Calculated properties

compound & symmetry & system & method & remark & calculated band gap [eV] & measured \\
\hline
Hf₃SnO₈ & C2/m, no. 12 & - & DFT-HSE06 & - & 4.51 & - \\
MgZn₇SSe₇ & P3m1, no. 156 & - & HSEsol+SOC & - & 2.24 & - \\
In₆P₃AsSb₂ & P3m1, no. 156 & -1% uniaxial strain along [1-100] & DFT-r2SCAN & - & 0.00 & - \\
Au₄PdSn₃ & Pmm2, no. 25 & - & DFT (LDA) & doubtful: it relaxed to a cell whose proportions differ from the given one's by over 8% & 0.00 & - \\
Bi₂Te₃ & C2/m, no. 12 & - & DD-r2SCANH & - & 0.85 & Bi2Te3 (R-3m): band gap 0.15 eV (300 K) \\
bixbyite In₂O₃ & - & +2.4% biaxial strain in the (001) plane & HSE12s & - & 2.71 & unstrained In2O3 (Ia-3): band gap 2.7 eV \\
CsAgC₂ & C2/m, no. 12 & - & DFT-HSE06 & - & 3.41 & - \\
ZrGeO₄ & Cmmm, no. 65 & +0.8% biaxial strain in the (010) plane & DFT-HSE06 & - & 3.02 & - \\
Ni₂Te & Cmcm, no. 63 & +1% biaxial strain in the (010) plane & HSE12 & - & 0.00 & - \\
Mg4Se3O & P-43m & on the lattice of Mg4Te3O & r2SCAN+rVV10 & - & 1.18 & - \\
YAgS2 & P212121 & on the lattice of YAgSe2 & DFT-HSE06 & doubtful & 3.21 & - \\
TiMoCAs & P6₃mc, no. 186 & - & DFT-HSE06 & - & 0.00 & - \\
BiSbSe₂Te & P2₁/m, no. 11 & at 2 GPa & HSE06+D3(BJ) & - & 0.56 & BiSbSe2Te (alloy, R-3m) at ambient pressure: band gap 0.26 eV (5 K, onset of infrared transmittance) \\
B19 MoPt & - & +1.2% shear strain between [010] and [001] & PBEsol+SOC & - & 0.00 & - \\
Cd₂HgSe₃ & P3m1, no. 156 & - & DFT-HSE06 & - & 0.79 & - \\
columbite TiO₂ & - & -1.5% biaxial strain in the (001) plane, other dimensions held & DD-r2SCANH & - & 4.42 & TiO2 (Pbcn): band gap 3.18 eV (powder, nanostructure, valence-loss EELS and UV-VIS diffuse reflectance) \\
In₂Al₃As₃P₂ & Imm2, no. 44 & at 4 GPa & r2SCANh & - & 2.02 & - \\
Au₃Ag & Fmmm, no. 69 & - & r2SCAN+SOC & - & 0.00 & - \\
MgCdZnTeO6 & R3 & - & DD-RSH-CAM & - & 5.15 & - \\
HgZn₃SeTe₃ & R3m, no. 160 & on the lattice of HgZn3STe3 & DFT-HSE06 & - & 0.76 & - \\
GeO2 & Pa-3 & - & DFT (LDA) & - & 1.47 & GeO2 (rutile, P42/mnm): band gap 4.68 eV (10 K, optical absorption) \\
Zn₂CdHgS₃Se & Pm, no. 6 & - & GW (G0W0@HSE06) & - & 1.84 & - \\
Ba2CdH6 & P-3m1 & - & DFT-HSE06 & - & 2.35 & - \\
Hf2ZrTiN4 & Pmm2 & - & HISS & - & 0.00 & - \\
Cd4SnSe5 & I4/mmm & +2% uniaxial strain along [110] & DFT-HSE06 & - & 0.00 & - \\
Rb₂MnCl₄Br₂ & I4/mmm, no. 139 & - & DFT-HSE06 & - & 1.43 & - \\
AlS & R-3m & - & PBE0 & - & 2.84 & - \\
Mn₂P & P4/nmm, no. 129 & - & TASK & not the ground state & 0.00 & Mn2P (P-62m): band gap 0 eV (a metal, no gap) \\
AgZn2I5 & P1 & at 1.5 GPa & DFT-r2SCAN & - & 2.61 & - \\
Ba₅Se₄Te & Immm, no. 71 & on the lattice of Pb5Se4Te & MN15 & - & 2.88 & - \\
Cs₂Na₂OIBr & I4mm, no. 107 & - & DSH & - & 4.64 & - \\
CaMg₂Bi₂ & P3̄m1, no. 164 & +1.5% biaxial strain in the (0001) plane, other dimensions held & DFT-r2SCAN & - & 0.93 & - \\